DFT results

* tetragonal O₃PbTi, antimony substitutional on titanium, 1 in every 8 substituted: PBEsol+U (remark: doubtful) calculated widest gap near the Fermi level 2.336 eV
* Bi₄GeTe₇ (space group P-3m1): DFT-LDA calculated widest gap near the Fermi level 0.457 eV, calculated gap between filled and empty levels 0.457 eV [experiment: band gap = 0.22 eV (0 K, intrinsic conductivity against temperature)]